Q: What does r²SCAN give for vacancy-ordered double perovskite cesium hafnium iodide?
A: The energy of formation is -1.62 eV/atom.

Task: estimate the DFT-LDA result for orthorhombic TaNb₂N₃ (tantalum niobium nitride) (Cmcm) (Cmcm atomic arrangement with 44% mixed pairs) (remark: doubtful: it includes the strain energy of another functional's geometry).
Answer: energy of formation -1.53 eV/atom

In experiments on YMg2 (P63/mmc), the formation enthalpy is -36.01 kJ/mol, or -0.1244 eV/atom (calorimetry).
Q: What does PET-MAD-S 1.6 (machine-learned potential) give for hexagonal intermetallic YMg₂ (P6/mmm)?
A: The energy of formation is -0.07 eV/atom.

Task: estimate the GGA-PBEsol result for ZrW3C4 (R-3m).
Answer: energy of formation -0.14 eV/atom

Task: estimate the GGA-PBE result for tetragonal LiCdPO₄ (I4̄).
Answer: energy of formation -2.06 eV/atom

Task: estimate the vdW-DF-cx result for orthorhombic SrBaTi₂O₆ (strontium barium titanium oxide) (Amm2).
Answer: energy of formation -3.48 eV/atom

Q: What does r²SCAN+D3(BJ) give for monoclinic HfTaSe₂Te₂ (Cm)?
A: The energy of formation is -0.89 eV/atom.

Task: estimate the GGA-PBE result for rhombohedral KAgBr₃ (potassium silver bromide) (R3c).
Answer: energy of formation -0.95 eV/atom